- MoReTe4 (P-6m2): DFT-r2SCAN (remark: doubtful) net magnetic moment μ 0.16 μB/atom
- orthorhombic NiPdGeSi (Pmc21, no. 26), -1.2% uniaxial deformation along [100]: DFT (LDA) cell volume per atom 13.5 A^3/atom
- V2CN (R-3m): DFT-PBE average DOS within approximately ±0.2 eV of the Fermi level 0.564 states/eV per atom, mean Fermi speed 3.783 10⁵ m/s
- orthorhombic hafnium germanate (Pmmn, no. 59): AM05 (remark: doubtful: it includes the strain energy of another functional's geometry) formation energy from the elements -2.39 eV per atom
- InB2N2P (P3m1): MACE-MPA-0 (machine-learned potential) (remark: doubtful: it relaxed to a cell whose proportions differ from the given one's by over 8%; without LO-TO splitting) top zone-centre optical mode 990 cm⁻¹
- NiSi (Pmmn), -0.75% biaxial strain in the (001) plane: PET-OMat-S (machine-learned potential) wavenumber of the lowest-lying optical phonon at the Brillouin zone centre (negative if imaginary) 187.4 cm⁻¹
- monoclinic WSnO5 (Pm, no. 6): RPBE (remark: doubtful: it includes the strain energy of another functional's geometry) formation energy from the elements -1.61 eV per atom
- monoclinic Ga3AlIn4N7P (Pm, no. 6): DFT-PBE computed band gap Eg 0.00 eV
- ordered GeS0.5Se0.5, ultrathin sheet: LAK (remark: doubtful) E_vac − E_VBM 4.26 eV
- cubic SnTi3 (Pm-3m, no. 221): DFT-PBE (remark: without LO-TO splitting) top zone-centre optical mode 237 cm⁻¹
- rhombohedral ordered Ga0.5Al0.5N (R3m, no. 160): DFT (LDA) mass density 4.842 g/cc, mean nearest-neighbour distance 1.893 Å, length of lattice vector a 3.116 Å, length of lattice vector c 15.26 Å, average distance from the Ga site to its 4 nearest neighbors 1.926 Å
- orthorhombic Sn3Co2Fe (Cmmm, no. 65): MACE-MPA-0 (machine-learned potential) cell volume per atom 17.2 A^3/atom
- tetragonal ScLaSi (I4/mmm, no. 139), lattice fixed to that of LaScGe: PET-OMAD-S (machine-learned potential) wavenumber of the lowest-lying optical phonon at the Brillouin zone centre (negative if imaginary) 80.55 cm⁻¹
- trigonal ordered In0.5Ga0.5N (P3m1, no. 156), -3% [11-20] uniaxial strain, lateral dimensions fixed: DFT-PBEsol computed minimum vertical band gap 0.273 eV [measured: In0.5Ga0.5N (alloy, wurtzite, P63mc): band gap = 1.75 eV (film, 295 K, optical absorption)]
- MnPtAgPb (P-42m): DFT-PBEsol net magnetic moment μ 1.04 μB/atom
- MnVP2O8 (P21/m): DFT-r2SCAN net magnetic moment μ 0.50 μB/atom
- monoclinic NaAuTe4 (P2/c, no. 13): DFT-r2SCAN computed minimum vertical band gap 1.014 eV
- orthorhombic zirconium cobalt trihydride (Cmcm, no. 63), ISPIN = 1: vdW-DF-C09 average DOS within approximately ±0.2 eV of the Fermi level 0.507 states/eV per atom, energy difference ΔE relative to the calculation started from ferromagnetic (FM) order 0.01 meV per Co atom
- monoclinic indium digermanate, -0.5% uniaxial deformation along [001]: HSE06@PBE computed band gap Eg 3.78 eV [measured: unstrained In2Ge2O7 (C2/m): band gap = 4.43 eV]
- rhombohedral RuTiO3 (R3c, no. 161): MACE-MPA-0 (machine-learned potential) wavenumber of the lowest-lying optical phonon at the Brillouin zone centre (negative if imaginary) -97.56 cm⁻¹
- TlNb4O5F (P4/mmm): DFT-r2SCAN mass density 7.585 g/cc, mean nearest-neighbour distance 2.178 Å, length of lattice vector a 4.168 Å, length of lattice vector c 8.505 Å, average distance from the Tl site to its 12 nearest neighbors 2.983 Å
- trigonal ordered In0.75Ga0.25Se (P3m1, no. 156), -0.5% uniaxial deformation along [0001]: PBE+D3(BJ) (remark: doubtful: the gap is so narrow that the bands may be inverted) mh* (harmonic average over directions) 0.108 m_0
- NiCu (C2/m): CHGNet 0.3.0 (machine-learned potential) cell volume per atom 11.2 A^3/atom
- AgAuBr2 (R-3m): DFT-r2SCAN (remark: doubtful: the gap is so narrow that the bands may be crossed or inverted) computed minimum vertical band gap 0.088 eV
- trigonal SnSeS (P-3m1, no. 164): PBE+D3(BJ) average DOS within approximately ±0.4 eV of the Fermi level 0.392 states/eV per atom
- tetragonal Pt3Ir3Mn2B2 (P4mm, no. 99): DFT-PBE formation energy from the elements -0.09 eV per atom
- Pb2MnS3 (C2/m), -0.8% biaxial strain in the (100) plane: DFT-PBEsol longest S bond length in the first coordination shell 2.942 Å, out-of-plane strain normal to (100) 0.965 %
- tetragonal Zn2AuNi2Ti (P4mm, no. 99), -2.4% (100) biaxial strain: DFT-PBE length of lattice vector c 9.302 Å, mass density 9.874 g/cc, mean nearest-neighbour distance 2.568 Å, shortest Ti nearest-neighbour distance 2.573 Å, longest Ti bond length in the first coordination shell 3.089 Å, out-of-plane strain normal to (100) 4.496 %
- trigonal PtPdFe2 (P3m1, no. 156): PET-OMat-S (machine-learned potential) formation energy from the elements -0.03 eV per atom
- monoclinic Mo2Ta2S5Se3 (Pm, no. 6), sheared by +4.5% between the [100] and [010] axes: PBE+D3(BJ) strain-induced change in total energy 8.631 meV atom⁻¹, shear stress τ 3.224 GPa
- orthorhombic Zn2SbTaAs4 (Pmm2, no. 25): DFT-PBEsol wavenumber of the lowest-lying optical phonon at the Brillouin zone centre (negative if imaginary) 16.18 cm⁻¹
- cubic AgTi3 (Pm-3n, no. 223): WC formation energy from the elements -0.03 eV per atom